1. Ta2W5Mo (Pbam), neutral W vacancy (site 1 of 3), 32-atom cell: HSE density of states within about 0.4 eV of the Fermi energy 0.430 states/eV per atom
2. TiMnGe (Ima2), Hf substituting for Ti (11-fold site), 1 in 12: r²SCAN (remark: doubtful) density of states within about 0.4 eV of the Fermi energy 0.414 states/eV per atom, degree of spin polarisation around EF 6.52 %, net spin magnetization integrated over the cell 31.2 μ_B, maximum site-projected spin moment 3.508 μ_B
3. Cr₃C₂ (Cmcm), Sn-on-Cr substitution (site 1 of 2), 1 in 18: GGA-PBEsol density of states within about 0.4 eV of the Fermi energy 0.744 states/eV per atom
4. Ba₂CoAgN (P4/mmm), neutral Ag vacancy defect, 30-atom cell: GGA-PBEsol density of states within about 0.4 eV of the Fermi energy 0.540 states/eV per atom
5. TaWMo₂S₈ (Pm), neutral Mo vacancy defect (site 1 of 2), 24-atom cell: HSE density of states within about 0.4 eV of the Fermi energy 0.240 states/eV per atom
6. Zr6Ru2Li3Zn (I4mm): LDA (VWN) density of states within about 0.4 eV of the Fermi energy 0.929 states/eV per atom
7. CsCl-type FeAl: BLYP density of states within about 0.4 eV of the Fermi energy 1.394 states/eV per atom, maximum site-projected spin moment 0.000 μ_B; vs observed: ordered moment = 0 μB (for Fe)
8. IrNi2 (I4/mmm): r²SCAN density of states within about 0.4 eV of the Fermi energy 1.573 states/eV per atom